Computed values

AlBP2 (C2/m), (1 0 0) slab, t_film = 5.9 Å by r2SCAN meta-GGA => VBM depth below vacuum 5.0 eV
PbO, 2D sheet by r2SCAN meta-GGA => VBM depth below vacuum 4.7 eV
diamond cubic Si (Fd-3m), (0 0 1) slab, slab thickness 9.5 Å, H-passivated by DFT (PBE) => VBM depth below vacuum 5.1 eV
SnO, 2D sheet by HSE06 hybrid DFT => VBM depth below vacuum 5.9 eV
3C-GaP, (1 1 0) slab, t_film = 5.8 Å by PBE+D3 => VBM depth below vacuum 5.3 eV; vs measured: ionisation energy = 5.98 eV (single crystal, (110) face, 1x1 surface)
fergusonite YNbO4 (C2/c), (0 1 0) slab, t_film = 5.5 Å by DFT (PBE) => VBM depth below vacuum 7.1 eV
SnBiSbTe4 (C2/m), 2D sheet, 2L by DFT-LDA => VBM depth below vacuum 5.1 eV
Al2TeSe, 2D sheet by vdW-DF2 (remark: doubtful) => VBM depth below vacuum 5.1 eV
tungstenite (WS2) (P6_3/mmc), 2D sheet, 3L by r2SCAN+D3(BJ) => VBM depth below vacuum 5.3 eV; vs measured: WS2 (R3m): ionisation energy = 5.74 eV (film, 1 layer)
CdSe, (110)-oriented film, roughly 9 angstroms thick by r2SCAN+D3(BJ) => VBM depth below vacuum 6.0 eV
CdI2-type SnSe2, 2D sheet, 2L by DFT-LDA => VBM depth below vacuum 6.1 eV
Pb5S3Se2 (Immm), (0 1 0) slab, t_film = 9.2 Å by DFT (PBEsol) => VBM depth below vacuum 4.5 eV
InGa2AlP4 (Cm), (0 1 0) slab, t_film = 7.9 Å by PBE0@PBE => VBM depth below vacuum 6.2 eV
CdMgSSe (R3m), (11-20) slab, t_film = 8.3 Å by DFT (PBEsol) => VBM depth below vacuum 6.1 eV
In2Al3As5 (I-4m2), (1 0 0) slab, t_film = 6.2 Å by DFT (PBEsol) => VBM depth below vacuum 5.1 eV
AlGaN2 (Pca2_1), (1 0 0) slab, t_film = 13.7 Å by DFT (PBEsol) => VBM depth below vacuum 5.8 eV